Computed values

Q: What does r²SCAN give for EuHfN₂ (#227)?
A: The mass per unit volume is 10.92 g cm⁻³, the energy relative to the most stable decomposition products is 30 meV/atom, the cohesion energy is 6.26 eV atom⁻¹ and the electronic density of states at the Fermi level N(E_F) is 0.52 per eV per atom.

Task: estimate the GGA-PBE result for hexagonal La₂O₃ (no spin).
Answer: mass per unit volume 6.50 g cm⁻³ and cohesion energy 6.96 eV atom⁻¹
In the lab, La2O3 (P-3m1) shows a density of 6.51 g/cm³ (approximate) and a cohesive energy of 7.03 eV per atom (with the zero-point motion left in, extrapolated to 0 K, from enthalpies of formation and atomisation).

Q: What does r²SCAN give for Ru₄Pt₄Sb (#141)?
A: The mass per unit volume is 15.19 g cm⁻³, the energy relative to the most stable decomposition products is 40 meV/atom, the cohesion energy is 5.70 eV atom⁻¹ and the electronic density of states at the Fermi level N(E_F) is 0.59 per eV per atom.

Q: What does r2SCAN+rVV10 give for Ti₆O₁₁(OH)₂ (#12)?
A: The mass per unit volume is 3.29 g cm⁻³, the energy relative to the most stable decomposition products is 52 meV/atom and the cohesion energy is 6.39 eV atom⁻¹.

Q: What does r²SCAN give for AgCd2F6 (C2/m)?
A: The mass per unit volume is 6.22 g cm⁻³, the energy relative to the most stable decomposition products is 17 meV/atom and the cohesion energy is 3.23 eV atom⁻¹.

Q: What does r²SCAN give for AgMgPt2O6 (Cmmm)?
A: The mass per unit volume is 8.92 g cm⁻³, the energy relative to the most stable decomposition products is 40 meV/atom and the cohesion energy is 4.29 eV atom⁻¹.

Task: estimate the r²SCAN result for TlCrCl3 (C2/c).
Answer: mass per unit volume 4.63 g cm⁻³ and cohesion energy 3.23 eV atom⁻¹

Q: What does r2SCAN+rVV10 give for LiPbBr₃ (#148)?
A: The mass per unit volume is 5.09 g cm⁻³, the energy relative to the most stable decomposition products is 48 meV/atom and the cohesion energy is 3.11 eV atom⁻¹.

Q: What does r²SCAN give for RbTaB₂O₆ (#31)?
A: The mass per unit volume is 4.56 g cm⁻³, the energy relative to the most stable decomposition products is -9 meV/atom and the cohesion energy is 6.59 eV atom⁻¹.

Task: estimate the r2SCAN+rVV10 result for CsAgSiCl₆ (#113).
Answer: mass per unit volume 3.12 g cm⁻³, energy relative to the most stable decomposition products 21 meV/atom and cohesion energy 3.34 eV atom⁻¹

Task: estimate the r²SCAN result for tetragonal Ba₂YCu₃O₆ (#123).
Answer: mass per unit volume 6.13 g cm⁻³, energy relative to the most stable decomposition products -14 meV/atom and cohesion energy 5.21 eV atom⁻¹
In experiments on it, the density is 6.19 g/cm³ (tetragonal oxygen-defect perovskite, single crystal, X-ray density from cell, single-crystal X-ray diffraction).

Q: What does r²SCAN give for Ti2VC2 (C2/c)?
A: The mass per unit volume is 4.94 g cm⁻³, the energy relative to the most stable decomposition products is 89 meV/atom, the cohesion energy is 6.60 eV atom⁻¹ and the electronic density of states at the Fermi level N(E_F) is 0.43 per eV per atom.

Q: What does GGA-PBE give for Mg₃V₂B₁₀ (#65)?
A: The mass per unit volume is 3.61 g cm⁻³, the cohesion energy is 5.55 eV atom⁻¹ and the electronic density of states at the Fermi level N(E_F) is 0.11 per eV per atom.

Task: estimate the r²SCAN result for W₃ReSiN₃ (#164).
Answer: mass per unit volume 13.95 g cm⁻³, energy relative to the most stable decomposition products 120 meV/atom, cohesion energy 6.79 eV atom⁻¹ and electronic density of states at the Fermi level N(E_F) 0.22 per eV per atom

Q: What does r2SCAN+rVV10 give for ZnNb₂S₄ (#227) (no spin)?
A: The mass per unit volume is 4.83 g cm⁻³, the cohesion energy is 4.98 eV atom⁻¹ and the electronic density of states at the Fermi level N(E_F) is 0.531 per eV per atom.

Q: What does GGA-PBE give for DyAgSb₂ (#129)?
A: The mass per unit volume is 8.68 g cm⁻³, the energy relative to the most stable decomposition products is -45 meV/atom and the electronic density of states at the Fermi level N(E_F) is 0.34 per eV per atom.

Q: What does r²SCAN give for KSb₄F₁₃ (#82)?
A: The mass per unit volume is 4.42 g cm⁻³, the energy relative to the most stable decomposition products is -11 meV/atom and the cohesion energy is 3.83 eV atom⁻¹.
As measured, KSb4F13 (I-4) has a density of 4.32 g/cm³ (measured density).

Q: What does r²SCAN give for Cs₂BeP₂ (#36)?
A: The mass per unit volume is 3.86 g cm⁻³, the energy relative to the most stable decomposition products is 53 meV/atom and the cohesion energy is 2.92 eV atom⁻¹.

Task: estimate the r2SCAN+rVV10 result for KLiCdS₂ (#119).
Answer: mass per unit volume 3.25 g cm⁻³, energy relative to the most stable decomposition products 26 meV/atom and cohesion energy 3.22 eV atom⁻¹

Q: What does r2SCAN+rVV10 give for KBe₂F₅ (#15)?
A: The mass per unit volume is 2.54 g cm⁻³ and the cohesion energy is 5.10 eV atom⁻¹.

Task: estimate the r2SCAN+rVV10 result for Cs₂CrI₄ (#2).
Answer: mass per unit volume 4.65 g cm⁻³ and cohesion energy 2.84 eV atom⁻¹

Task: estimate the r²SCAN result for Pd2Zn (Pnma).
Answer: mass per unit volume 10.75 g cm⁻³, energy relative to the most stable decomposition products -25 meV/atom, cohesion energy 3.70 eV atom⁻¹ and electronic density of states at the Fermi level N(E_F) 0.23 per eV per atom

Q: What does r2SCAN+U give for CrTiO₄ (#88)?
A: The mass per unit volume is 4.56 g cm⁻³, the energy relative to the most stable decomposition products is 50 meV/atom and the electronic density of states at the Fermi level N(E_F) is 0.04 per eV per atom.

Q: What does r2SCAN+U give for 9R-BaMnO₃?
A: The mass per unit volume is 6.15 g cm⁻³.
Measurements on BaMnO3 (β, hexagonal, P63/mmc) find a density of 6.11 g/cm³ (X-ray density).